First-principles data

Crystal, Symmetry, Case, Theory, Atomic volume [Å3/atom], expt.
SbS2, C2, -, LDA, 22, -
Al₃AsSb₂, P6₃mc, -, HSE06, 27, -
SrCuAs, P-6m2, -, PET-OMat-S (machine-learned potential), 23, -
Ca₂Pt₃Si, R-3m, -, vdW-DF2, 20, -
LT-TiPtGe, -, -, PET-OMat-S (machine-learned potential), 18, -
TiN, P-6m2, -, MACE-MPA-0 (machine-learned potential), 10, TiN (Fm-3m): volume = 9.51 Å³/atom (diffraction)
RuCuZn, P4/nmm, -, MS-B86bl, 13, -
ordered Mo₀.₅W₁.₅Ta, Cmm2, -, LDA, 16, -
AuAlTe₂, R-3m, -, PBEsol, 29, -
NaYW2O8, I-4, -, r²SCAN, 13, -
Al₆As₅Sb, C222, -, r²SCAN, 24, -
LuWO₄, P2/c, at 15 GPa, r2SCAN+SOC, 11, -